Within SCAN0, cadmium indium sulfide [R-3m] (keeping the CdBi2S4 lattice) is found to have a calculated band gap Eg of 2.46 eV. In experiments on unstrained CdIn2S4 (thiospinel, Fd-3m), the band gap is 2.3 eV (powder, UV-vis/NIR diffuse reflectance).